Calculated properties

Formula	Symmetry	Case	Functional	Remark	Result	experiment
2H-MoTe2	P63/mmc	-	HSE06@PBE	-	calculated smallest direct gap 1.528 eV	smallest direct gap = 1.06 eV (roughly, as the A exciton's energy, at an unstated temperature, by spectroscopic ellipsometry, on exfoliated multilayer flakes)
MoCo₂B₄	Immm, no. 71	-	DFT-PBEsol	-	longest distance from B to its first shell of neighbours 2.045 Å	-
ordered BaTi₀.₅Zr₀.₅O₃	P4/mmm, no. 123	under uniaxial strain of +1% in the [100] direction	DFT-PBEsol	-	electron effective mass 0.60 m_e	-
ZnTa₂O₆	P4₂/mnm, no. 136	uniaxial ε_[110] = -2.4%, ε⊥ = 0	PBE0@PBE	-	calculated smallest direct gap 5.394 eV	unstrained ZnTa2O6 (Pbcn): band gap = 4.36 eV
BaPbHf₂O₆	Pmm2, no. 25	-	DFT (LDA)	doubtful	hole mass (harmonic mean over directions) 1.454 m_e	-
InB₅N₆	P-6m2, no. 187	-	r²SCAN+D3(BJ)	doubtful	density of states within about 0.4 eV of the Fermi level 0.075 states/eV per atom	-
Hf₂TiS₃Se₃	-	2D sheet, in-plane strain: +1%, biaxial	DFT-PBE	-	ionization potential 5.7 eV	-
HfWO₅	Pmm2, no. 25	at the lattice parameters of TiWO₅	DFT-PBE	-	mean distance to the nearest neighbour 1.872 Å; mean distance from the Hf site to its 2 nearest neighbours 1.926 Å	-
HoFe₂Sn₂	I4/mmm, no. 139	-	MACE-MPA-0 (machine-learned potential)	-	formation energy -0.1 eV/atom	-
ordered AlP₀.₂₅As₀.₇₅	Cm, no. 8	-	DFT (LDA)	-	volume 22 Å³/atom	-
VTaO₄	Cmmm, no. 65	ε_biax = -1% in the (100) plane	PET-OMat-S (machine-learned potential)	-	energy relative to the unstrained cell 3.583 meV/atom; mean in-plane stress, positive in tension -5.128 GPa	-
ordered Ge₀.₂₅Si₀.₇₅O₂	P-4m2, no. 115	at p = 6 GPa	rigid-ion Morse (force field)	-	volume 17 Å³/atom	-
ordered Sc₀.₅Al₀.₅N	R-3m, no. 166	-	DFT-PBE	-	electron effective mass 0.37 m_e	-
LiMn₈O₁₃	R-3, no. 148	-	PBE+U	-	formation energy -1.9 eV/atom	-
Na₂ZnS₂	Ibam, no. 72	-	PBEsol+D3(BJ)	-	electron effective mass 0.24 m_e	-
SrTaP₂Cl	Ima2, no. 46	-	LAK	-	density of states within about 0.2 eV of the Fermi level 0.161 states/eV per atom	-
ZrMoN₂	P4/mmm, no. 123	-	DFT-PBEsol	without LO-TO splitting	highest zone-center phonon 520 cm-1	-
InNbC₂	P3m1, no. 156	P3m1 ordering, 25% unlike pairs	MACE-MPA-0 (machine-learned potential)	-	volume 15 Å³/atom	-
Zr₅TiN₆	Pmmm, no. 47	ε_biax = -1% in the (001) plane	DFT (r2SCAN)	-	density of states within about 0.4 eV of the Fermi level 0.341 states/eV per atom; energy relative to the unstrained cell 3.997 meV/atom; mean in-plane stress, positive in tension -5.470 GPa	-
Ca₂PbSn₅	Pmmm, no. 47	-	PET-MAD-S 1.6 (machine-learned potential)	-	formation energy -0.4 eV/atom	-
TiSiC₂	P3m1, no. 156	ε_biax = -0.5% in the (11-20) plane	revPBE	-	calculated band gap 0.5 eV	-
Ga₂S₂Te	I4₁md, no. 109	(001) biaxial strain, ε∥ = +3.6%, ε⊥ = 0	HSE06@PBE	-	calculated band gap 2.9 eV	-
Ruddlesden-Popper Sr₂HfO₄	-	-	CHGNet 0.3.0 (machine-learned potential)	-	volume 16 Å³/atom	-
Cs₂Se₃	Cmc2₁, no. 36	at the lattice parameters of Cs₂Te₃	DFT-PBEsol	-	transverse speed of sound in a polycrystal 0.973 km/s; elastic Debye temperature 90.69 K	-
CdSnSe₂	R-3m, no. 166	at the lattice parameters of PbSnSe₂	DFT-PBE	-	lowest optical phonon at the zone centre (negative if imaginary) -60.96 cm⁻¹	-
As2SeS2	-	sheet, +2% biaxial strain in its plane	DFT-PBE	-	mean distance to the nearest neighbour 2.319 Å; height between the outermost atoms 2.946 Å; shortest distance from S to its first shell of neighbours 2.280 Å; longest distance from S to its first shell of neighbours 2.311 Å	-
KTaO3	Pm-3m	-	DFT-PBE	doubtful: it includes the strain energy of another functional's geometry	formation energy -2.7 eV/atom	formation enthalpy = -1408 kJ/mol (perovskite, powder, calorimetry)
ordered TiPtGe₀.₅Si₀.₅	P-4m2, no. 115	(001) biaxial strain, ε∥ = +1.5%, ε⊥ = 0	PW91	-	calculated band gap 0.8 eV	-
Nb5Ga13	Cmmm	-1% uniaxial strain along [001]	PET-OMAD-S (machine-learned potential)	-	volume 16 Å³/atom	unstrained Nb5Ga13 (Cmmm): volume = 15.99 Å³/atom (diffraction)
simple cubic Bi	-	at p = 0.5 GPa	RPBE	-	elastic constant C44 6.01 GPa	-
NaAu₂	Fd-3m, no. 227	ε_biax = -1% in the (001) plane	DFT-PBE	-	lowest optical phonon at the zone centre (negative if imaginary) 54.49 cm⁻¹	-
KNaO	F-43m, no. 216	at p = 15 GPa	DFT-PBEsol	-	calculated smallest direct gap 3.304 eV	-